Calculated properties

copper gallium sulfide (CuGaS2) (P3m1), -2% (0001) biaxial strain | DFT (PBEsol) (remark: doubtful) | density of states within about 0.2 eV of the Fermi level 0.088 states/eV per atom | mean in-plane stress, positive in tension -3.257 GPa
GaAlNSb (P3m1) | DFT (PBE) | energy of formation -0.3 eV/atom
HgP2 (P21/c), using the ZnP2 cell parameters | DFT (r2SCAN) | mean distance to the nearest neighbour 2.217 Å | mean distance from the Hg site to its 4 nearest neighbours 2.526 Å
PdNi7Ge4Si4 (Pm) | DFT (r2SCAN) | volume 13 Å³/atom
AlB2N3 (C2/m), at 0.5 GPa | rev-vdW-DF2 | volume 10 Å³/atom
ordered AlTe0.5Se0.25S0.25 (P3m1) | DFT-LDA | theoretical smallest direct gap 1.087 eV
SiO2 (Pna21) | non-SCC DFTB (tight binding) | volume 14 Å³/atom; vs lab value: SiO2 (P3221): volume = 12.55 Å³/atom (diffraction)
ordered Ga1.5In0.5BN3 (P3m1) | rev-vdW-DF2 | density of states within about 0.4 eV of the Fermi level 0.347 states/eV per atom